First-principles data

According to DFT (r2SCAN), monoclinic RuNiLa2O6 in No. 14 has a volume of 12.3 Å³ per atom. When RuNiLa2O6 (P21/c) is measured, the volume is 12.28 Å³/atom (diffraction).
According to r²SCAN+rVV10, orthorhombic RhZn2BiO5 in No. 47 has a volume of 12.3 Å³ per atom.